Computed values

VFe in Imma by SCAN (remark: doubtful) -> total magnetic moment per atom 0.52 μB per atom; vs measured: VFe (Pm-3m): saturation moment per atom 0.41 μB (saturation magnetisation)